w-AlN by r²SCAN → theoretical min. direct gap 4.927 eV; vs experiment: band gap = 6.28 eV (wurtzite, 300 K)
orthorhombic ordered Mg0.25Zn0.75O (space group Pmm2, orthorhombic), biaxially strained by +1.5% in the (001) plane by HSE06@PBE → theoretical min. direct gap 2.898 eV; vs experiment: Mg0.25Zn0.75O (alloy, P63mc): band gap = 3.83 eV (film, optical absorption)